ZrNi$_{6}$Al (space group No. 123), (110) plane strained biaxially by +1.5%; MACE-MPA-0 (machine-learned potential); atomic volume 12.6 A^3/atom
SrAlZn2Ga (space group Imm2); PET-OMAD-S (machine-learned potential); atomic volume 19.7 A^3/atom
HfTaCd (space group No. 129); hybrid DFT (HSE06); atomic volume 20.6 A^3/atom
HfZrTiTeO$_{5}$ (space group No. 1); HSE06+D3(BJ); atomic volume 16.4 A^3/atom
Ta2N (space group P63/mmc); DFT (LDA); atomic volume 13.0 A^3/atom
monoclinic SSe2TeW2 (space group Cm); rVV10 (remark: doubtful: it relaxed to a cell whose proportions differ from the given one's by over 8%); atomic volume 21.9 A^3/atom
K$_{2}$CuGaF$_{6}$ (space group No. 12); PBEsol+D3(BJ); atomic volume 17.5 A^3/atom
Al$_{2}$B$_{3}$P$_{4}$N (space group No. 160); hybrid DFT (HSE06); atomic volume 13.7 A^3/atom
Hf$_{2}$Nb$_{5}$ (space group No. 166); DFT (LDA); atomic volume 17.9 A^3/atom
LaAgMg5 (space group P4/mmm); PBEsol+D3(BJ); atomic volume 23.6 A^3/atom
Cd$_{6}$S$_{2}$Te$_{3}$Se (space group No. 8); PET-MAD-S 1.6 (machine-learned potential); atomic volume 30.7 A^3/atom
Na$_{3}$LiSn$_{2}$O$_{6}$ (space group No. 1); DFT-PBEsol; atomic volume 14.1 A^3/atom
Hf$_{2}$NbC$_{2}$ (space group No. 166); DFT (r2SCAN); atomic volume 14.2 A^3/atom
YCd$_{2}$PO$_{6}$ (space group No. 148); DFT (r2SCAN); atomic volume 11.2 A^3/atom
TiNbCN (space group No. 25); DFT-PBEsol; atomic volume 10.5 A^3/atom
AgAlSiS4 (space group I-4), +1% biaxial strain in the (001) plane; DFT-PBEsol; atomic volume 21.5 A^3/atom
SnSTe (space group No. 24), uniaxial strain ε = -1% along [100]; hybrid DFT (HSE06); atomic volume 35.7 A^3/atom
CaMg$_{2}$Sb$_{2}$ (space group No. 164), (0001) plane strained biaxially by +3%; DFT-PBEsol; atomic volume 29.0 A^3/atom [experimental value: unstrained CaMg2Sb2 (P-3m1): volume 28.51 Å³/atom (diffraction)]
Au$_{3}$Zn$_{2}$Al (space group No. 65), under 10 GPa pressure; DFT-PBEsol; atomic volume 14.6 A^3/atom
In$_{6}$NP$_{4}$As (space group No. 156), under 0.5 GPa pressure; r2SCAN+D4; atomic volume 24.0 A^3/atom
YSbO4 (space group I41/amd); r2SCAN+D3(BJ)-ATM; atomic volume 14.6 A^3/atom
FeNiSi$_{8}$ (space group No. 65); hybrid DFT (HSE06); atomic volume 14.0 A^3/atom
C-type lutetium pyrosilicate, (100) plane strained biaxially by -3%; PET-MAD-S 1.6 (machine-learned potential); atomic volume 12.0 A^3/atom [experimental value: unstrained Lu2Si2O7 (C2/m): volume 12.51 Å³/atom (293 K, diffraction)]
Cu2InCoSe4 (space group I-42m); PET-OMat-S (machine-learned potential); atomic volume 23.0 A^3/atom